Formula  Symmetry  experiment  Functional  Result
Mg4Se3S  R3m  -  r2SCAN  κ_ph,a (300 K, r2SCAN BTE) 19.14 W/m·K; κ_L along b at 300 K (r2SCAN, phonon BTE) 19.14 W/m·K; lattice thermal conductivity along [001] at 300 K obtained by solving the BTE with r2SCAN force constants 12.91 W/m·K; Λ_50 at 300 K (phonon BTE, r2SCAN) 79.1 nm; isotope-pure κ_ph at T = 300 K, averaged over directions (BTE, r2SCAN) 18.34 W/m·K; 4-phonon to total scattering rate ratio for heat-carrying modes (phonon BTE, r2SCAN, 300 K) 13.2 %
Rb2AgTaS4  Fddd  volume = 29.64 Å³/atom (diffraction)  r²SCAN+rVV10  volume 29 Å^3/atom